First-principles data

[r2SCAN+D3(BJ)] Se₄TiZr (P2/m), -3% biaxial strain parallel to (001), zero out-of-plane strain: density of states within about 0.2 eV of the Fermi level = 0.139 states/eV per atom, energy relative to the unstrained cell = 13.36 meV/atom, mean in-plane stress, positive in tension = -3.222 GPa
[PET-OMAD-S (machine-learned potential)] AuCu₂GaS₄ (C2): volume = 18.6 Å³/atom
[hybrid DFT (HSE06)] AcLaSeTe₃Tl₂ (C2/m), biaxial ε∥ = -0.5%, (001) plane: volume = 38.0 Å³/atom
[DFT-PBEsol] Ac₂ClNO (P3m1): volume = 22.6 Å³/atom
[BLYP] O₂Sc (C2/m), biaxial ε∥ = +2.4%, (001) plane: hole mass (harmonic mean over directions) = 1.624 m_e
[SevenNet-l3i5 (machine-learned potential)] Mg₂O₅Sc₂ (P6₃/mmc), under uniaxial strain of -4.5% in the [1-100] direction, other dimensions fixed: energy relative to the unstrained cell = 19.53 meV/atom, uniaxial stress, positive in tension = -11.40 GPa
[HSE06+D3(BJ)] C₁₀H₁₂Br₂CuN₄O₂ (P-1), under 1 GPa pressure: computed band gap = 2.45 eV
[DFT-PBEsol] As₂Bi₃SbY₆ (C2/m), under 2 GPa pressure: volume = 27.0 Å³/atom
[DFT-PBEsol] Be5STe4 (Imm2): bulk modulus = 65 GPa
[hybrid DFT (HSE06)] As₂CsMg₄P (P4/mmm): lowest optical phonon at the zone centre (negative if imaginary) = 37.53 cm⁻¹
[DFT-PBEsol] Al₃As₄In₃P₂ (P3m1): formation energy = -0.31 eV/atom
[DFT (r2SCAN)] FeMn₂S₄ (C2/m) (remark: doubtful: the cell isn't fully relaxed): formation energy = -0.73 eV/atom
[hybrid DFT (HSE06)] Li2Lu2Pd2SnSi (R3m): formation energy = -0.85 eV/atom
[r2SCAN+rVV10] AlCuGa₂O₅ (P3m1): lattice constant a = 2.942 Å, lattice constant c = 12.39 Å, density = 5.541 g/cm³, mean distance to the nearest neighbour = 1.938 Å
[DFT (LDA)] Ca2ZrPdO6 (Fm-3m), on the lattice of Ba2ZrPdO6: computed smallest direct gap = 1.273 eV
[DFT (r2SCAN)] Mn (P63/mmc): lattice constant a = 2.460 Å, lattice constant c = 11.95 Å, density = 8.739 g/cm³, mean distance to the nearest neighbour = 2.442 Å, shortest distance from Mn to its first shell of neighbours = 2.438 Å, longest distance from Mn to its first shell of neighbours = 2.460 Å [measured: Mn (I-43m): density 7.43 g/cm³]
[DFT-PBEsol] Gd₃O₃Sb (C2/m), under 5 GPa pressure (remark: not the ground state): largest spin moment on one atom = 6.821 μB
[DFT (LDA)] Al₃CoPt₂ (P4/mmm): computed band gap = 0.00 eV
[DFT (r2SCAN)] Ni₇Pt₂ (P-62m): volume = 12.0 Å³/atom
[hybrid DFT (HSE06)] HgTe (P4₂/mnm): volume = 37.5 Å³/atom [measured: HgTe (F-43m): volume 33.85 Å³/atom (diffraction)]
[r2SCAN+rVV10] Br₄HgTi₂ (C2/m): lattice constant a = 18.51 Å, lattice constant b = 3.403 Å, lattice constant c = 6.146 Å, density = 5.294 g/cm³, mean distance to the nearest neighbour = 2.712 Å, β of the conventional cell = 93.29 °
[DFT (r2SCAN)] Na₄P₂Zn (R-3m): electron effective mass = 0.24 m_e
[HSE06+D3] C₂H₆Hg (P2₁/c), under 0.5 GPa pressure: computed smallest direct gap = 5.242 eV
[HISS] Y2TiPd6 (P6/mmm): computed band gap = 0.00 eV
[DFT-PBEsol] Al₃CoIrNiZr₃ (P-62m): volume = 16.0 Å³/atom
[DD-PBE0] Cs2PdHgBr6 (I4/mmm), -1% uniaxial strain along [100]: computed band gap = 2.50 eV
[hybrid DFT (HSE06)] ZrTiNi4Te6 (Pm): computed band gap = 0.00 eV
[DFT-PBEsol] MoRu₂Ti₃ (P-3m1): volume = 14.5 Å³/atom
[DFT (r2SCAN)] Y₂Zn₁₇ (R-3m), +2.4% biaxial strain parallel to (0001), zero out-of-plane strain: computed band gap = 0.00 eV
[mBEEF] LaMn2GeSi (I4mm), spins ferromagnetic (remark: doubtful: it includes the strain energy of another functional's geometry): formation energy = -0.41 eV/atom
[DFT-PBEsol] AsNOTh₂ (Cm): electron effective mass = 0.70 m_e
[DFT (r2SCAN)] AlHf₂NbO₈ (I-4m2): onset of strong absorption (10 per μm) = 4.468 eV, reflectance at 589 nm = 13.37 %, refractive index at 589 nm = 2.153, extinction coefficient at 589 nm = 0.000, refractive index at 193 nm = 2.697, extinction coefficient at 193 nm = 0.761